{"formula": "PbHfO3", "sg": "P4mm, #99", "xc": "optB88-vdW", "remark": "without LO-TO splitting", "highest phonon wavenumber at q = 0 (without LO–TO splitting) [cm⁻¹]": 559}
{"formula": "cubic CaF2", "case": "uniaxial strain ε = -1% along [001]", "xc": "PBE", "remark": "without LO-TO splitting", "highest phonon wavenumber at q = 0 (without LO–TO splitting) [cm⁻¹]": 317, "lab value": "unstrained CaF2 (fluorite, Fm-3m): highest zone-centre phonon = 323 cm⁻¹ (single crystal, 300 K, Raman spectroscopy)"}
{"formula": "omeiite (OsAs2)", "sg": "Pnnm", "case": "+0.5% biaxial strain in the (010) plane", "xc": "LDA", "remark": "without LO-TO splitting", "highest phonon wavenumber at q = 0 (without LO–TO splitting) [cm⁻¹]": 322}
{"formula": "SiGe3", "sg": "P-4m2, #115", "case": "(001)-plane biaxial strain: +3.6%", "xc": "Tersoff (force field)", "remark": "without LO-TO splitting", "highest phonon wavenumber at q = 0 (without LO–TO splitting) [cm⁻¹]": 416}
{"formula": "InAg7O4", "sg": "C2/m", "xc": "SevenNet-l3i5 (machine-learned potential)", "remark": "doubtful: it relaxed to a cell whose proportions differ from the given one's by over 8%; without LO-TO splitting", "highest phonon wavenumber at q = 0 (without LO–TO splitting) [cm⁻¹]": 473}
{"formula": "2H-Ge", "case": "applied [11-20]–[0001] shear of +2.4%", "xc": "PBE", "remark": "without LO-TO splitting", "highest phonon wavenumber at q = 0 (without LO–TO splitting) [cm⁻¹]": 283, "lab value": "unstrained Ge (4-layer polytype, P63/mmc): highest zone-centre phonon = 299 cm⁻¹ (powder, Raman)"}
{"formula": "tetragonal PbO", "xc": "PBE+D3(BJ)", "remark": "without LO-TO splitting", "highest phonon wavenumber at q = 0 (without LO–TO splitting) [cm⁻¹]": 399}
{"formula": "Na2CdSe2O6", "sg": "R-3m, #166", "xc": "MACE-MPA-0 (machine-learned potential)", "remark": "without LO-TO splitting", "highest phonon wavenumber at q = 0 (without LO–TO splitting) [cm⁻¹]": 782}
{"formula": "MgSnO2", "sg": "P4mm", "xc": "rev-vdW-DF2", "remark": "without LO-TO splitting", "highest phonon wavenumber at q = 0 (without LO–TO splitting) [cm⁻¹]": 599}
{"formula": "L12-ordered Au3Cu", "case": "(001)-plane biaxial strain: +1%", "xc": "EAM (force field)", "remark": "without LO-TO splitting", "highest phonon wavenumber at q = 0 (without LO–TO splitting) [cm⁻¹]": 155}
{"formula": "GeSi2", "sg": "C2/m, #12", "case": "uniaxial strain ε = +2.4% along [100]", "xc": "GFN1-xTB (tight binding)", "remark": "without LO-TO splitting", "highest phonon wavenumber at q = 0 (without LO–TO splitting) [cm⁻¹]": 427}
{"formula": "Mo2IrCu", "sg": "Pmm2, #25", "xc": "PET-OMAD-S (machine-learned potential)", "remark": "without LO-TO splitting", "highest phonon wavenumber at q = 0 (without LO–TO splitting) [cm⁻¹]": 244}